First-principles data

SCAN gives a (0 0 1) slab of SnSiO$_4$ in P$\bar{4}$2$_1$m, No. 113 (11.9-Å-thick slab) (remark: doubtful: it includes the strain energy of another functional's geometry) a surface formation energy of 2.92 J m-2. GGA-PBEsol predicts that a (1 0 0) slab of B$_2$Te$_5$ in I4/m, No. 87 (12.0-Å-thick slab) has a calculated E$_{gap}$ of 0.59 eV. HSE06@PBE gives a sheet of BiSbS$_3$ in R3m, No. 160 (3 ML) (remark: doubtful) a valence band maximum below the vacuum level of 5.98 eV. PBE+D3 gives a (0 0 1) slab of GaAlS$_3$ in C2/m, No. 12 (6.8-Å-thick slab) (remark: doubtful: it includes the strain energy of another functional's geometry) a surface formation energy of 0.76 J m-2. PW91 gives the (11-20) surface of MgBC in P-6m2 (5.7 Å film) a mean density of states in a window of roughly ±0.2 eV centred on E$_F$ of 0.270 states/eV per atom. DFT-LDA predicts that a (1 1 0) slab of VPtSi in F$\bar{4}$3m, No. 216 (8.1-Å-thick slab) has a net magnetic moment μ of 0.24 Bohr magnetons per atom. PBE+D3(BJ) gives VSn2S6 in C2/m a mean density of states in a window of roughly ±0.2 eV centred on E$_F$ of 0.400 states/eV per atom, a spin polarisation near the Fermi level of 82.33 % and a largest single-site spin moment (m$_{max}$) of 1.045 μ_B. DFT-LDA predicts that IrPtGeSi in Pmc2$_1$, No. 26 has a mean density of states in a window of roughly ±0.2 eV centred on E$_F$ of 0.152 states/eV per atom. GGA-PBE predicts that a (1 0 0) slab of HfCoNiSi$_2$ in I$\bar{4}$m2, No. 119 (5.6-Å-thick slab) has a net magnetic moment μ of 0.03 Bohr magnetons per atom. GGA-PBE gives a Ga-for-Al substitution (Ga$_{\mathrm{Al}}$) in VAl in P4/mmm, No. 123 (dopant: Ga, 12.5%) a mean density of states in a window of roughly ±0.4 eV centred on E$_F$ of 0.763 states/eV per atom. When HgAs2O6 (P-31m) is measured, the volume is 11.28 Å³/atom (293 K, diffraction). GGA-PBE predicts that HgAs2O6 in P-31m has a cell volume per atom of 12.1 Å³/atom. DFT-LDA predicts that the (110) surface of TiTaC2 in P4/mmm (6.6 Å film) has a work function of 4.05 eV. GGA-PBEsol predicts that In$_5$GaP$_3$Sb$_3$ in Pm, No. 6 has a calculated E$_{gap}$ of 0.00 eV. MACE-MPA-0 (machine-learned potential) predicts that a neutral Ga monovacancy (VGa) (site 1 of 2) in Ga$_2$AlAs$_3$ in Cm, No. 8 (-1.6% biaxial strain in the (10$\bar{1}$0) plane (cubic {211}), 24-atom supercell, referenced to the pure elements) has an E$_{form}$ of 2.56 eV. r²SCAN predicts that the neutral B interstitial (B$_{\mathrm{i}}$) in FeB-type titanium monosilicide (supercell of 32 atoms, under silicon-rich conditions) has an E$_{form}$ of 1.46 eV. GGA-PBE gives the (100) surface of Ga2S2Te in I41md (7.2 Å film) a CBM depth below vacuum of 3.29 eV. GGA-PBE predicts that a (0 0 1) slab of rutile-type ruthenium dioxide (6.2-Å-thick slab) (remark: doubtful: it includes the strain energy of another functional's geometry) has a surface formation energy of 1.71 J m-2. DFT-LDA predicts that a Sb-for-Se substitution (Sb$_{\mathrm{Se}}$) (next to 3 V) in VTaSe$_4$ in P$\bar{6}$m2, No. 187 (25% Sb doping, -0.8% biaxial strain in the (0001) plane) has a mean density of states in a window of roughly ±0.4 eV centred on E$_F$ of 0.846 states/eV per atom, a spin polarisation near the Fermi level of 2.85 %, a net spin magnetic moment per cell of 0.308 μ_B and a largest single-site spin moment (m$_{max}$) of 0.306 μ_B. As measured, TaC (Fm-3m) has a work function of 3.93 eV (298 K). WC predicts that the (110) surface of TaC in F-43m (5.1 Å film) has a work function of 3.95 eV. Measurements on bulk Ge2SSe (alloy, Pnma) find a band gap of 1.28 eV (optical absorption). SCAN predicts that a sheet of Ge$_2$SSe in P2$_1$/m, No. 11 (1 ML) has a calculated E$_{gap}$ of 1.48 eV. PBE+D3(BJ) predicts that the (111) surface of LiCd in Fd-3m (11.2 Å film) has a work function of 2.98 eV. PW91 gives Al substituting for Sc in rock-salt ScN in Fm-3m (1 in 16) a calculated HOMO-LUMO gap of 0.061 eV. GGA-PBEsol gives an In-for-Hg substitution (InHg) in KHgAs in P6$_3$/mmc, No. 194 (1 out of 8) a substitution energy of 0.44 eV. GGA-PBEsol predicts that a (001) film of tantalum (Ta) (thickness ~13 Å, In replacing the outermost Ta atoms) has a ⟨d$_{NN}$⟩ of 2.829 Å, a thickness excluding van der Waals radii of 11.57 Å and a distance from a substituted site to the nearest host atom in the film of 2.929 Å. GGA-PBE gives a neutral Al-on-Sb antisite (AlSb) in InAlAsSb in R3m, No. 160 (28-atom supercell, elemental reference states) an E$_{form}$ of 2.34 eV. GGA-PBEsol predicts that a neutral Zr monovacancy (VZr) (site 2 of 3) in ZrSiC$_2$ in P3m1, No. 156 (36 atoms per supercell) (remark: doubtful: the moment doesn't fit the electron count, so bands are partly filled on this k-mesh) has a net spin magnetic moment per cell of 1.874 μ_B and a largest single-site spin moment (m$_{max}$) of 0.282 μ_B. HSE predicts that a sheet of ScBiSb$_2$Se$_3$Te$_3$ in Pm, No. 6 (2 ML) has a calculated E$_{gap}$ of 0.59 eV. r²SCAN gives the (010) surface of BaSnS2 in P21/c (6.2 Å film) a valence band maximum below the vacuum level of 4.11 eV. HSEsol gives a (1 0 0) slab of Ga$_3$PAsSb in Imm2, No. 44 (4.0-Å-thick slab) a calculated minimum direct band gap of 1.633 eV. PET-OMat-S (machine-learned potential) gives CaMgCo$_4$S$_8$ in F$\bar{4}$3m, No. 216 a formation energy from the elements of -0.66 eV/atom. PW91 predicts that a (0 1 0) slab of WGeSi in Cmcm, No. 63 (16.1-Å-thick slab) has a mean density of states in a window of roughly ±0.2 eV centred on E$_F$ of 0.453 states/eV per atom. PET-OMat-S (machine-learned potential) gives a (0 0 1) slab of zirconium diarsenide (ZrAs$_2$) in Pnma, No. 62 (9.1-Å-thick slab) a surface formation energy of 1.14 J m-2.